Simulation summary

Experimentally, undoped LuVO4 (I41/amd) has a band gap of 3.76 eV (optical absorption). Within HSE06 hybrid DFT, a copper-on-vanadium substitution in zircon LuVO4 (1 of 6 replaced) is found to have a calculated max. energy gap near E_F of 2.652 eV and a calculated energy of the lowest unoccupied state relative to the highest occupied state of 1.556 eV. In experiments on undoped SrTiO3 (Pm-3m), the band gap is 3.1 eV (powder, diffuse reflectance). Within MGGAC, a manganese-on-titanium substitution in cubic SrTiO3 (1 of 8 replaced) is found to have a calculated max. energy gap near E_F of 2.099 eV and a calculated energy of the lowest unoccupied state relative to the highest occupied state of 2.099 eV.